Calculated properties

According to r²SCAN+D3(BJ), Hf₃VN₄ [R3̄m] (under 1.5 GPa) has a density of states within about 0.2 eV of the Fermi level of 0.432 states/eV per atom.

At the PET-OMat-S (machine-learned potential) level, ordered Ti₀.₅Hf₀.₅Si [Pmmm] shows a volume of 16 Å³ per atom.

At the CHGNet 0.3.0 (machine-learned potential) level, La2NiAlO6 [P4/mmm] shows an elastic constant C44 of 68.14 GPa, a Poisson's ratio (Hill average) of 0.298, a longitudinal speed of sound in a polycrystal of 6.061 km/s, a transverse speed of sound in a polycrystal of 3.253 km/s and an elastic Debye temperature of 481.3 K.

According to PBE+U, In₂Cd₂Cu₄Eu [P6₃/mmc] has an energy of formation of 0.0 eV per atom.

At the MACE-MPA-0 (machine-learned potential) level, AuAsF4 [Cmmm] (at 8 GPa) shows a volume of 15 Å³ per atom.

At the GW (G0W0 from PBEsol) level, rocksalt MgS shows a theoretical smallest direct gap of 5.194 eV.

At the PBEsol level, GeTe [F4̄3m] shows a density of 4.589 g/cm³, a mean distance to the nearest neighbour of 2.865 Å, a lattice constant a of 6.618 Å and a shortest distance from Ge to another atom of 2.865 Å. Experimentally, GeTe (R3m) has a density of 6.14 g/cm³.

At the PBEsol level, L12 Ni₃Ge [Pm3̄m] shows a volume of 11 Å³ per atom.

At the CHGNet 0.3.0 (machine-learned potential) level, ordered YSc₀.₅In₀.₂₅Ga₀.₂₅N₂ [Cm] ((001)-plane biaxial strain: -3.6%, cell clamped out of plane) shows an energy relative to the unstrained cell of 39.97 meV/atom and a mean in-plane stress, positive in tension of -14.57 GPa.

At the PBEsol level, WHfO₅ [Amm2] shows a density of 7.480 g/cm³, a mean distance to the nearest neighbour of 1.908 Å, a lattice constant a of 3.841 Å, a lattice constant b of 3.844 Å, a lattice constant c of 13.30 Å and a mean distance from the Hf site to its 5 nearest neighbours of 2.026 Å.

According to HSE06@PBE, NbNaO₃ [R3m] (ε_biax = +3.6% in the (112̄0) plane) has a theoretical band gap of 4.3 eV. Measurements on unstrained NbNaO3 (Pbcm) find a band gap of 3.4 eV (photoconductivity).

At the LDA level, Pd [Fm-3m] shows an elastic constant C44 of 87.47 GPa, a Poisson's ratio (Hill average) of 0.386, a longitudinal speed of sound in a polycrystal of 5.000 km/s, a transverse speed of sound in a polycrystal of 2.153 km/s and an elastic Debye temperature of 299.5 K. When it is measured, the C44 is 71.7 GPa (fcc, 298 K), the Poisson's ratio is 0.39 (polycrystal, 295 K), the longitudinal speed of sound is 4540 m/s (fcc, 293 K), the transverse speed of sound is 1932 m/s (polycrystal, 293 K) and the Debye temperature is 274 K (bulk value).

According to WC, VS [R-3m] has a net moment of 0.0 μB per atom.

At the GLLB-SC level, an isolated sheet of InCl₃ (remark: doubtful) shows a hole mass (harmonic mean over directions) of 1.469 m_e.

At the SevenNet-0 (machine-learned potential) level, NiCo₂Si₆ [P3̄m1] (ε_biax = -1.2% in the (0001) plane) shows a volume of 13 Å³ per atom.

According to rev-vdW-DF2, GeSb₂SeTe₃ [R3m] (uniaxially strained by -0.75% along [112̄0]) has a mean transverse strain of 0.255 %.

At the LDA level, Ni3Au4 [Cm] (spins alternating (010) planes) (remark: doubtful: a label or description may not fit the structure that was computed) shows a density of states within about 0.4 eV of the Fermi level of 1.257 states/eV per atom and a largest spin moment on one atom of 0.376 μB.

At the PBE level, ScBiN₂ [C2/m] shows a mean electron mass of 0.42 electron masses.

At the RPBE level, InP (uniaxially strained by +1% along [111]) shows a mean electron mass of 0.04 electron masses. As measured, unstrained InP (F-43m) has an electron mass of 0.08 m_e (300 K).

According to PBEsol, AlInCd₃O₆ [R3m] has a lattice constant a of 3.434 Å, a lattice constant c of 45.54 Å, a density of 6.159 g/cm³ and a mean distance to the nearest neighbour of 2.126 Å.

According to r²SCAN, In₂CO₃ [P6₃/mcm] has a density of states within about 0.4 eV of the Fermi level of 0.075 states/eV per atom.

At the PBE level, Si7C3 [Imm2] (at 16 GPa) shows a density of states within about 0.2 eV of the Fermi level of 0.257 states/eV per atom.

At the PBE+U level, Fe₁₁Gd₃B₄ [P6/mmm] shows a lattice constant a of 5.086 Å and a lattice constant c of 10.08 Å.

At the TPSS level, Al₅NiCo₄ [P4/m] (ε_biax = -3.6% in the (001) plane) shows a density of states within about 0.2 eV of the Fermi level of 0.445 states/eV per atom, a spin polarisation near the Fermi level of 17.79 % and a largest spin moment on one atom of 0.320 μB.

At the PBE level, ordered GaP₀.₇₅Sb₀.₂₅ [Cm] shows a theoretical smallest direct gap of 0.172 eV.

According to RPBE, AgNi₂Mn₃P₃ [Amm2] has a net moment of 0.7 μB per atom.

According to PET-OMat-S (machine-learned potential), ThNi5 [P6/mmm] has a shear modulus (Hill average) of 68.47 GPa, a Young's modulus (Hill average) of 179.7 GPa, an elastic constant C11 of 245.9 GPa, an elastic constant C12 of 126.4 GPa, an elastic constant C13 of 103.7 GPa and an elastic constant C33 of 274.7 GPa.

According to r²SCAN, ordered CuIn₀.₅Ga₀.₅O₂ [C2/m] (under uniaxial strain of +2% in the [001] direction, other dimensions fixed) has a mean electron mass of 0.47 electron masses.

According to SevenNet-0 (machine-learned potential), GeHf₂O₆ [C222] has a volume of 22 Å³ per atom.

At the PBEsol level, rhombohedral FeBiO₃ (uniaxially strained by -1% along [11̄00]) shows a volume of 12 Å³ per atom. As measured, unstrained FeBiO3 (R3c) has a volume of 12.46 Å³/atom (298 K, diffraction).

At the rev-vdW-DF2 level, Ti₂MgSrO₆ [I4mm] (remark: doubtful) shows a mean electron mass of 0.86 electron masses.

According to r²SCAN, lautite (CuAsS) (ε_biax = +1% in the (001) plane) has a volume of 19 Å³ per atom. Experiment gives unstrained CuAsS (Pnma) a volume of 19.35 Å³/atom (298 K, diffraction).